First-principles data

TiNbO4 in P-4m2 | r2SCAN | mean density of states in a window of roughly ±0.2 eV centred on EF 0.593 states/eV per atom | electron spin polarization in an energy window around EF 98.10 % | largest single-site spin moment (m_max) 0.511 μ_B
Pt3CoHf2Si4 in P-4m2, (001) plane strained biaxially by +3% | PBE | mean density of states in a window of roughly ±0.2 eV centred on EF 0.548 states/eV per atom | electron spin polarization in an energy window around EF -4.69 % | largest single-site spin moment (m_max) 0.899 μ_B | ΔE vs. the undeformed cell 11.81 meV atom⁻¹ | mean in-plane stress σ∥ (positive = tensile) 4.157 GPa
TiN, +0.5% axial strain in the [001] direction | r2SCAN | mean density of states in a window of roughly ±0.2 eV centred on EF 0.413 states/eV per atom | mean Fermi velocity ⟨vF⟩ 7.223 10⁵ m/s | ΔE vs. the undeformed cell 0.312 meV atom⁻¹ | stress along the uniaxial loading direction (positive for tension) 2.536 GPa
Al2Hf5C3 in R-3m, -3.6% strain along [11-20], no Poisson relaxation | PBE (remark: doubtful) | mean density of states in a window of roughly ±0.2 eV centred on EF 0.256 states/eV per atom
Ge2TeS2Se, sheet | MS2 (remark: doubtful) | mean density of states in a window of roughly ±0.2 eV centred on EF 0.284 states/eV per atom
Zn2ScTe3H in P-6m2 | PBEsol | mean density of states in a window of roughly ±0.2 eV centred on EF 0.150 states/eV per atom
W3VCN3 in P3m1 | PBE | mean density of states in a window of roughly ±0.2 eV centred on EF 0.437 states/eV per atom
Ga4C in P-43m | RPBE | mean density of states in a window of roughly ±0.2 eV centred on EF 0.328 states/eV per atom
GaBNSb in P-6m2 | PBE+D3(BJ) | mean density of states in a window of roughly ±0.2 eV centred on EF 0.066 states/eV per atom
ZrTaBa2O6 in P4/mmm, at a pressure of 7.5 GPa | PBE+rVV10L | mean density of states in a window of roughly ±0.2 eV centred on EF 0.184 states/eV per atom
HfV4N5 in I4/m | LAK | mean density of states in a window of roughly ±0.2 eV centred on EF 0.503 states/eV per atom
δ-NbN, in the HfN lattice | PW91 | mean density of states in a window of roughly ±0.2 eV centred on EF 0.568 states/eV per atom | Hill shear modulus 95.81 GPa | Young's modulus E in the Hill approximation 250.4 GPa | c11 428.7 GPa | c12 109.6 GPa | c44 67.22 GPa; vs experimental value: unstrained NbN (Fm-3m): shear modulus 165 GPa (Voigt average of elastic constants measured by neutron scattering), C11 608 GPa (295 K, neutron scattering), C12 134 GPa (295 K, neutron scattering), C44 117 GPa (295 K, neutron scattering); unstrained NbN (cubic, Fm-3m): Young's modulus 360 GPa (298 K)